DFT results

Q: What does DFT-r2SCAN give for NbSiTa in Fmmm?
A: The elastic constant (C44) is 91.5 GPa, the elastic constant (C55) is 140 GPa and the elastic constant (C66) is 137 GPa.

Q: What does DFT-r2SCAN give for GePtRh<sub>2</sub> in Cmcm?
A: The net moment is 0.21 μB per atom.

Task: estimate the DFT-r2SCAN result for HgZn2O3 in Fdd2.
Answer: elastic constant (C11) 161 GPa, elastic constant (C12) 99.9 GPa, elastic constant (C13) 114 GPa, elastic constant (C22) 177 GPa, elastic constant (C23) 121 GPa and elastic constant (C33) 136 GPa

Task: estimate the DFT-r2SCAN result for Ba<sub>2</sub>GaPt<sub>2</sub> in C2/c.
Answer: interband ε2 (3 eV) 8.4 and interband ε2 (5 eV) 6.5

Q: What does r2SCAN+rVV10 give for AlLa<sub>5</sub>Te<sub>4</sub> in I4/m (remark: metallic, and in good metals electrons carry most of the heat)?
A: The electronic thermal conductivity by Wiedemann Franz at 300 K (r2SCAN) is 18 W/(m K), the bulk over shear modulus is 1.92, the longitudinal sound speed is 3.95 km/s, the transverse sound speed is 2.19 km/s, the mean sound speed is 2.44 km/s, the Debye temperature is 224 K and the minimum lattice thermal conductivity is 0.44 W/(m K).

Task: estimate the r2SCAN+rVV10 shifted to the HSE06 gap result for BrH<sub>2</sub>RbS in Pmma.
Answer: refractive index at long wavelengths 1.62, electronic permittivity 2.63, refractive index at 589 nm 1.65, birefringence at long wavelengths 0.085, birefringence at 589 nm 0.094 and Abbe number 33

Q: What does r2SCAN+rVV10 shifted to the HSE06 gap give for C<sub>14</sub>H<sub>8</sub>Mn<sub>2</sub>N<sub>2</sub>O<sub>10</sub> in P2<sub>1</sub>/c?
A: The calculated onset above band gap is 0.05 eV, the onset of direct absorption at 10 per μm is 4.10 eV, the direct absorption at 589 nm is 0.00 per μm and the efficiency of an ideal solar cell 0.5 μm thick by direct absorption is 5.3 %.

Task: estimate the DFT-r2SCAN result for B<sub>12</sub>CaLa in Fm-3m.
Answer: mean Bader charge (Ca) 1.54 e, mean Bader charge (La) 1.81 e and mean Bader charge (B) -0.28 e

Q: What does DFT-r2SCAN give for Hf<sub>6</sub>MoPt in I4/mmm?
A: The interband ε2 (3 eV) is 17 and the interband ε2 (5 eV) is 11.

Q: What does r2SCAN+rVV10 give for double perovskite Cl<sub>6</sub>Cs<sub>2</sub>NaTb?
A: The highest NQR line (Cl) is 2.87 MHz.

Task: estimate the DFT-r2SCAN result for Na8CmSi6O18 in R-3m.
Answer: effective density of valence states at 300 K 4e+20 per cm³, distance to the next valence band of its spin 0.00 eV and distance to the valence top of the other spin 0.52 eV

Q: What does DFT-r2SCAN give for Ca3SbN in Pm-3m?
A: The energy of formation is -1.30 eV per atom.

Q: What does DFT-r2SCAN give for NbMnAu2 in P4/mmm?
A: The absorption of a small sphere in water (400 to 700 nm) is 18 μm²/μm³ and the absorption of a small sphere in water (700 to 1350 nm) is 3.9 μm²/μm³.

Task: estimate the DFT-r2SCAN result for Ga<sub>8</sub>SnZn<sub>2</sub> in Cmmm.
Answer: states at Fermi level with spin-orbit coupling 0.37 per eV per atom

Q: What does DFT-r2SCAN give for AcCs<sub>2</sub>F<sub>6</sub> in P-62m?
A: The energy of formation is -3.29 eV per atom.

Task: estimate the DFT-r2SCAN result for CrNiPt<sub>2</sub> in P4/mmm.
Answer: permittivity at 633 nm (ε1) 1.8 and permittivity at 633 nm (ε2) 22

Q: What does r2SCAN shifted to the HSE06 gap give for Fe2As3P in Pm?
A: The calculated onset above band gap is 0.55 eV, the onset of direct absorption at 10 per μm is 2.13 eV, the direct absorption at 589 nm is 8.4 per μm and the efficiency of an ideal solar cell 0.5 μm thick by direct absorption is 16.8 %.

Q: What does DFT-r2SCAN give for As<sub>2</sub>FeMg<sub>2</sub>Rh in Ibam?
A: The volume is 16.6 Å³ per atom.

Task: estimate the DFT-r2SCAN result for CoFe<sub>2</sub>Ga in F-43m.
Answer: electrons per atom (filled shells, Fe 3d) 6.8, band centre from the Fermi level (filled shells, Fe 3d) -2.62 eV, electrons per atom (filled shells, Co 3d) 7.9, band centre from the Fermi level (filled shells, Co 3d) -2.30 eV, electrons per atom (filled shells, Ga 4s) 1.3 and band centre from the Fermi level (filled shells, Ga 4s) -7.78 eV

Task: estimate the DFT-r2SCAN result for CuF<sub>9</sub>Pd<sub>3</sub> in Cc.
Answer: volume 14.7 Å³ per atom

Task: estimate the r2SCAN+U result for BaCa<sub>2</sub>F<sub>8</sub>V in P2/m.
Answer: volume 14.6 Å³ per atom

Task: estimate the DFT-r2SCAN result for Cu<sub>3</sub>TiZn<sub>9</sub> in C2/m.
Answer: log moment slope with log volume 7.33 and hydrostatic bulk modulus 111 GPa

Q: What does DFT-r2SCAN give for CoGaSn2Te in P4/mmm?
A: The mean Bader basin volume (Co) is 14.7 Å³, the mean Bader basin volume (Ga) is 18.5 Å³, the mean Bader basin volume (Sn) is 22.9 Å³ and the mean Bader basin volume (Te) is 36.0 Å³.

When C4H8CuN2O4 (P21/c) is measured, the volume is 8.43 Å³/atom (298 K, diffraction).
Task: estimate the r2SCAN+rVV10 result for C<sub>4</sub>H<sub>8</sub>CuN<sub>2</sub>O<sub>4</sub> in P2<sub>1</sub>/c.
Answer: volume 8.0 Å³ per atom